PET-OMAD-S (machine-learned potential) run on C2SiTa (R3m, No. 160) finished: volume = 12.2 Å^3/atom
HSE06@PBE run on Al3InN4 (Pmn21, No. 31) finished: calculated band gap = 3.23 eV
HSE06@PBE run on O8SiSn3 (Immm, No. 71), biaxially strained by +2.25% in the (001) plane, cell otherwise fixed finished: calculated band gap = 2.72 eV
r²SCAN+rVV10 run on Hg2S2SeZn (P3m1, No. 156), -3% axial strain in the [1-100] direction (remark: without LO-TO splitting) finished: top zone-centre optical mode = 301 cm^-1
GLLB-SC run on Ge2SSe (P21/m, No. 11), -0.75% axial strain in the [010] direction finished: calculated band gap = 1.62 eV [measured: unstrained Ge2SSe (alloy, Pnma): band gap 1.38 eV (polarised absorption and photoreflectance)]
PET-OMat-S (machine-learned potential) run on AuCuSn2 (P3m1, No. 156) finished: heat of formation = -0.13 eV per atom
LDA run on SeTeW (P-6m2, No. 187) (remark: doubtful: it includes the strain energy of another functional's geometry) finished: heat of formation = -0.30 eV per atom
PBE run on CdPbSeTe (R3m, No. 160), ε_biax = +2.4% in the (10-10) plane finished: volume = 30.0 Å^3/atom
MACE-MPA-0 (machine-learned potential) run on Ga2V (P6222, No. 180) finished: elastic constant C44 = 24.03 GPa, Poisson's ratio (Voigt–Reuss–Hill average) = 0.343, longitudinal sound velocity vl (polycrystalline) = 5.083 km/s, polycrystalline transverse sound velocity = 2.487 km/s, elastic Debye temperature θD = 336.9 K
PBEsol run on AlInPSb (P-4m2, No. 115), -1% axial strain in the [100] direction finished: lowest zone-center optical phonon frequency (negative if imaginary) = 44.81 cm^-1
PBE run on AgRu3Si2 (P6/mmm, No. 191) (remark: doubtful) finished: density of electronic states g(E) within roughly 0.2 eV on either side of the Fermi level = 0.951 states/eV per atom
PBE run on hexagonal diamond (carbon), ε_biax = -1.5% in the (10-10) plane finished: elastic strain energy = 10.74 meV atom⁻¹, mean in-plane normal stress in the tension-positive convention = -20.02 GPa
rev-vdW-DF2 run on 2H-tungsten diselenide finished: calculated density = 9.177 g cm⁻³, avg. NN distance rNN = 2.546 Å, a-axis length = 3.302 Å, c = 13.10 Å, average nearest-neighbor distance at the 3-coordinate Se site = 2.546 Å [measured: density 9.2 g/cm³, a = 3.282, c = 12.937 Å (2H)]
r2SCAN run on CHfN2Ti2 (P3m1, No. 156), in the unit cell of HfZr2CN2 finished: avg. NN distance rNN = 2.276 Å, average nearest-neighbor distance at the 6-coordinate Ti site = 2.289 Å
PBEsol run on GeO6Si2 (C222, No. 21), ε_biax = -1.2% in the (100) plane finished: a-axis length = 5.234 Å, unit-cell edge length b = 8.974 Å, c = 5.627 Å, calculated density = 2.825 g cm⁻³, avg. NN distance rNN = 1.637 Å, d_min(O–first shell) = 1.621 Å
PBE+U run on BaF7MnNi (C2, No. 5) finished: a-axis length = 10.83 Å, unit-cell edge length b = 9.916 Å, c = 5.756 Å, β (conventional cell) = 117.5 °
r2SCAN run on molybdenum ditelluride, nanosheet finished: work function = 4.54 eV
PBEsol run on N2VW (Amm2, No. 38), +1.5% axial strain in the [001] direction finished: density of electronic states g(E) within roughly 0.2 eV on either side of the Fermi level = 0.492 states/eV per atom, elastic strain energy = 3.898 meV atom⁻¹, uniaxial stress (tension positive) = 9.109 GPa
r2SCAN run on BaMn2O6Sr (P-6m2, No. 187), -1.2% axial strain in the [1-100] direction (remark: not the ground state) finished: a-axis length = 5.545 Å, c = 4.863 Å, calculated density = 5.480 g cm⁻³, avg. NN distance rNN = 2.073 Å, d_min(Mn–first shell) = 1.897 Å, longest Mn–X distance (X = first-shell neighbor) = 1.903 Å
r2SCAN run on Mg3Cd2O5 (Immm), +2% biaxial strain in the (001) plane finished: calculated band gap = 1.96 eV
PBE run on Na2CO3 (C2/m) (remark: doubtful) finished: lowest zone-center optical phonon frequency (negative if imaginary) = -81.84 cm^-1
PBE run on hcp Hf (P63/mmc) finished: density of electronic states g(E) within roughly 0.2 eV on either side of the Fermi level = 0.779 states/eV per atom, average vF = 4.007 10⁵ m/s
LDA run on manganese metal (Fm-3m, No. 225), external pressure of 6 GPa (remark: doubtful) finished: density of electronic states g(E) within roughly 0.2 eV on either side of the Fermi level = 1.487 states/eV per atom, average vF = 4.044 10⁵ m/s
MACE-MPA-0 (machine-learned potential) run on FeMn3Si4 (R3, No. 146) finished: heat of formation = -0.51 eV per atom
PBEsol run on C2CoFeLu2 (Pmmm, No. 47), ε_biax = +2.4% in the (100) plane finished: longest Fe–X distance (X = first-shell neighbor) = 1.845 Å, lattice strain perpendicular to the (100) planes = -0.639 %
MACE-MPA-0 (machine-learned potential) run on GeO8PbSiZr (P2, No. 3) finished: lowest zone-center optical phonon frequency (negative if imaginary) = 93.36 cm^-1
PW91 run on FeMnO6Sr2 (P4/mmm, No. 123), ε_biax = +1.6% in the (100) plane finished: volume = 11.7 Å^3/atom
PBE+D3(BJ) run on ScSbSe2Te (R3m), +2.25% uniaxial strain along [1-100] (remark: doubtful) finished: me* = 0.58 m₀
PBEsol run on AlInN3Sc (C2/m, No. 12), C2 site ordering, fraction of unlike pairs = 57% finished: heat of formation = -0.99 eV per atom
PBEsol run on Fe2NiPt (Pmmm, No. 47) finished: volume = 12.1 Å^3/atom
revPBE+D3(BJ) run on AsPSe2Te, nanosheet (remark: doubtful: the k-points may have missed a band edge, or a crossing of bands) finished: ionisation energy = 4.57 eV
r2SCAN run on BrCsI2Sn perovskite (P4/mmm, No. 123), ε_biax = +0.75% in the (001) plane finished: elastic strain energy = 0.650 meV atom⁻¹, mean in-plane normal stress in the tension-positive convention = 0.335 GPa